Calculated properties

As measured, KBr (B1, Fm-3m) has a static permittivity of 4.9 (100 Hz to 10 GHz). At the PBEsol level, KBr [P63/mmc] shows a static dielectric constant ε0 of 4.

As measured, WO3 (P21/c) has an electron mass of 0.9 m_e (298 K, approximate value). At the RPBE level, hexagonal WO3 [P6/mmm] shows an electron effective mass of 0.25 mₑ.

At the r2SCAN+D4 level, AlAsIn2P2 [P3m1, trigonal] shows a hole eff. mass (directional harmonic avg.) of 0.198 mₑ.

At the PET-OMAD-S (machine-learned potential) level, InScSe2 [I4/mcm] (remark: without LO-TO splitting) shows a highest optical phonon frequency at Γ of 317 1/cm.

According to r2SCAN, delta-molybdenum mononitride [P63mc, hexagonal] (-3% uniaxial strain along [0001]) has a tension-positive uniaxial stress of -17.26 GPa.

At the PET-OMAD-S (machine-learned potential) level, C8Ta3Ti4V [C2/m, monoclinic] (remark: without LO-TO splitting) shows a highest optical phonon frequency at Γ of 736 1/cm.

At the WC level, delafossite CuAlO2 [R-3m] (+1.6% biaxial strain in the (0001) plane, other dimensions held) shows a strain energy of 5.713 meV/atom and a direction-averaged in-plane stress σip (positive for tension) of 5.639 GPa.

At the PET-OMat-S (machine-learned potential) level, δ-TiH2 [Fm-3m] (-1.5% biaxial strain in the (110) plane) (remark: without LO-TO splitting) shows a highest optical phonon frequency at Γ of 1300 1/cm.

At the PBEsol level, ErHf2Zr [Pmm2, orthorhombic] shows a mean density of states in a window of roughly ±0.2 eV centred on EF of 1.819 states/eV per atom, an average electron speed at the Fermi level of 1.312 10⁵ m/s, a degree of spin polarisation around EF of -42.40 % and a largest local spin magnetic moment μ_spin of 2.575 μB.

According to EAM (force field), Al5Ni [P4/mmm, tetragonal] has a lowest zone-center optical phonon frequency (negative if imaginary) of 82.03 1/cm.

At the PBE level, Mg3S2Se2Zn [I4/mmm, tetragonal] shows a calculated VBM–CBM gap of 0.2 eV.

At the PBEsol level, AlNi2W [Fm-3m, cubic] (on the lattice of TiNi2Al) shows an average distance from each atom to its closest neighbor of 2.524 Å and an average W-site bond length (8 nearest neighbors) of 2.524 Å.

According to MS2, Al6Re [Cmcm, orthorhombic] has a mean density of states in a window of roughly ±0.4 eV centred on EF of 0.216 states/eV per atom.

According to PBEsol, AlBGa2Sb4 [R3m, rhombohedral] has a formation energy per atom of 0.1 eV per atom.

At the PBE level, Hf3Se8Zr [P-4m2, tetragonal] shows a calculated VBM–CBM gap of 0.2 eV.

At the PBEsol level, Ge5Si [Imm2, orthorhombic] (-3% uniaxial strain along [100]) shows a lowest zone-center optical phonon frequency (negative if imaginary) of 72.92 1/cm.

At the optB88-vdW level, ReS2Se2W [P-6m2, hexagonal] shows a formation energy per atom of -0.5 eV per atom.

According to MACE-MPA-0 (machine-learned potential), FeNiSi2O6 [R-3] (+2% biaxial strain in the (0001) plane) has a volume of 11 Å³ per atom.

At the r2SCAN level, W2GeSi3 [Cm] (+2% uniaxial strain along [001]) shows a volume of 14 Å³ per atom.

When unstrained SnSe (orthorhombic layered Pmcn, Pnma) is measured, the smallest direct gap is 1.05 eV (300 K, polarised white-light reflection/transmission). According to PBE0@PBE, orthorhombic tin monoselenide [Pnma, orthorhombic] (+1.5% uniaxial strain along [010]) has a calculated minimum direct energy gap of 1.804 eV.

According to MS2, GaInNSb [Pmm2, orthorhombic] has a volume of 21 Å³ per atom.

At the PBE level, Cu2NbS6Ta [Pmc21, orthorhombic] (+1.6% uniaxial strain along [010], other dimensions held) shows an average distance from each atom to its closest neighbor of 2.295 Å, a shortest Ta–neighbor distance in the first coordination shell of 2.293 Å and a longest Ta bond length in the first coordination shell of 2.823 Å.

At the rVV10 level, SnGeS2 [Pmn21] (at 8 GPa) shows a lowest zone-center optical phonon frequency (negative if imaginary) of 50.14 1/cm.

As measured, AlN (P63mc) has a volume of 10.43 Å³/atom (diffraction). According to PBEsol, aluminum nitride (AlN) [P-6m2, hexagonal] has a volume of 9 Å³ per atom.

According to r2SCAN, Li2TaNbO6 [R3] (R3 order with 23% unlike pairs) (remark: doubtful: it includes the strain energy of another functional's geometry) has an energy relative to the R3 ordering with 100% unlike pairs of 172.3 meV/atom.

According to GFN1-xTB (tight binding), C6HfSi5 [Pm, monoclinic] has a lowest zone-center optical phonon frequency (negative if imaginary) of 86.22 1/cm.

At the PBEsol level, GaN4Sc2Y [C2/m, monoclinic] (remark: without LO-TO splitting) shows a highest optical phonon frequency at Γ of 628 1/cm.

Experiment gives SiC (R3m) a = 3.08, c = 129 Å (51R) and a density of 3.218 g/cm³ (51R, 300 K). According to PBE, 51R-SiC [R3m] has a lattice parameter a of 3.095 Å, a cell length c of 129.1 Å, a crystallographic density Dx of 3.172 g cm⁻³, an average distance from each atom to its closest neighbor of 1.895 Å, a shortest Si–neighbor distance in the first coordination shell of 1.894 Å and a longest Si bond length in the first coordination shell of 1.904 Å.

As measured, WS2 (R3m) has an optical gap of 2.07 eV (3R). According to HSE06@PBE, 3R-tungsten disulphide has a calculated VBM–CBM gap of 1.4 eV.

Experimentally, K2PtCl6 (Fm-3m) has a highest zone-centre phonon of 346 cm⁻¹ (cubic, powder, Raman and INS). According to PBE, antifluorite potassium hexachloroplatinate(IV) (remark: without LO-TO splitting) has a highest optical phonon frequency at Γ of 328 1/cm.

According to PBE, Ni2Pt [I4/mmm, tetragonal] has a mean density of states in a window of roughly ±0.2 eV centred on EF of 1.570 states/eV per atom, an average electron speed at the Fermi level of 2.846 10⁵ m/s, a degree of spin polarisation around EF of -70.32 % and a largest local spin magnetic moment μ_spin of 0.708 μB.

According to PET-OMat-S (machine-learned potential), Hg2SeTe [R3m, rhombohedral] (-1% uniaxial strain along [0001]) has a volume of 34 Å³ per atom.